Simulation summary

crystal & symmetry & method & position of the strongest Raman peak [cm^-1] & percentage of the total Raman spectral area in the strongest line & Raman efficiency (strongest line) [×10⁻⁹ per cm per sr] & Raman efficiency summed over all modes [×10⁻⁹ per cm per sr] & ⟨ε∞⟩ & expt. \\
\hline
Ag2BeSe4Sn & I-4, no. 82 & r2SCAN+rVV10 and r2SCAN & 199 & 34 & 15000 & 45000 & 8.28 & - \\
BeF4H4LiN & Pna21, no. 33 & r2SCAN meta-GGA & 3227 & 22 & 22 & 100 & 1.86 & - \\
ordered Hf0.5Zr0.5O2 & P-4m2, no. 115 & r2SCAN meta-GGA & 307 & 53 & 300 & 560 & 4.90 & - \\
LaSb5O12 & R-3m & r2SCAN meta-GGA & 189 & 33 & 290 & 870 & 4.09 & - \\
Na3VO4·3H2O & R3, no. 146 & r2SCAN meta-GGA & 344 & 15 & 61 & 390 & 2.64 & - \\
alpha-LiNOSi & - & r2SCAN meta-GGA & 404 & 24 & 25 & 100 & 3.18 & - \\
Ca3O4Zn & Pmn21, no. 31 & r2SCAN meta-GGA & 385 & 16 & 23 & 150 & 3.37 & - \\
N3WY & R3c, no. 161 & r2SCAN meta-GGA & 343 & 19 & 7700 & 39000 & 10.84 & - \\
O9Pb3Ti2Zr & Pmm2, no. 25 & r2SCAN meta-GGA & 168 & 15 & 600 & 4000 & 5.84 & - \\
Hf2O12P2S & Cc, no. 9 & r2SCAN meta-GGA & 1117 & 7 & 17 & 240 & 2.69 & - \\
argutite (germanium dioxide) & - & r2SCAN meta-GGA & 691 & 85 & 55 & 64 & 4.01 & electronic permittivity = 4.1 (in the basal plane) \\
HfO9Si3Sr & P-6c2, no. 188 & r2SCAN meta-GGA & 580 & 13 & 13 & 100 & 2.78 & - \\
GeHgSe4Sr & Ama2, no. 40 & r2SCAN+rVV10 and r2SCAN & 195 & 27 & 4300 & 16000 & 6.77 & - \\
orthorhombic KCdF3 & Pnma & r2SCAN meta-GGA & 178 & 23 & 3.8 & 17 & 2.24 & - \\
Al2Cu2S3Te & C2, no. 5 & r2SCAN meta-GGA & 279 & 51 & 1800 & 3500 & 6.75 & - \\
BeCdSe2 & Pmn21, no. 31 & r2SCAN meta-GGA & 166 & 45 & 740 & 1600 & 6.15 & - \\
As2O4Sr & C2, no. 5 & r2SCAN+rVV10 and r2SCAN & 823 & 18 & 120 & 650 & 3.17 & - \\
Ag2CdSiTeSe3 & Cm & r2SCAN+rVV10 and r2SCAN & 204 & 44 & 4500 & 10000 & 7.74 & - \\
Ba(OH)2·H2O & Pmc21, no. 26 & r2SCAN+rVV10 and r2SCAN & 3719 & 17 & 38 & 220 & 2.73 & - \\
yttrium oxyorthogermanate (Y2GeO5) & C2/c, no. 15 & r2SCAN meta-GGA & 818 & 24 & 86 & 360 & 3.46 & - \\
Ge2InNbO8 & I-4m2, no. 119 & r2SCAN meta-GGA & 378 & 18 & 100 & 570 & 4.55 & - \\
melilite-type Be2Dy2GeO7 & - & r2SCAN meta-GGA & 857 & 32 & 56 & 180 & 3.55 & - \\
YAG (Y3Al5O12) & Ia-3d & r2SCAN meta-GGA & 783 & 18 & 11 & 62 & 3.40 & electronic permittivity = 3.5 (garnet) \\
BCBF (BaCa(BO3)F) & Cm, no. 8 & r2SCAN meta-GGA & 189 & 13 & 14 & 100 & 2.81 & - \\
Zn3ScGaO6 & R3m & r2SCAN meta-GGA & 379 & 45 & 59 & 130 & 4.05 & - \\
BeCd4Se5 & I-4, no. 82 & r2SCAN+rVV10 and r2SCAN & 77 & 29 & 640 & 2200 & 6.37 & - \\
O6SrTeTi & P312, no. 149 & r2SCAN meta-GGA & 696 & 46 & 350 & 760 & 3.74 & - \\
AgCr2O8Y & I-4, no. 82 & r2SCAN meta-GGA & 880 & 38 & 4500 & 12000 & 5.70 & - \\
NaBaPdH3 & P63/mmc & r2SCAN meta-GGA & 1564 & 56 & 540 & 970 & 5.51 & - \\
GeO6SiSn & P312, no. 149 & r2SCAN meta-GGA & 508 & 35 & 58 & 160 & 3.84 & - \\
RhSbSe & P213, no. 198 & r2SCAN meta-GGA & 212 & 30 & 6600 & 22000 & 19.67 & - \\
HgIn4P4S & R3m, no. 160 & r2SCAN+rVV10 and r2SCAN & 167 & 39 & 2100 & 5500 & 9.48 & - \\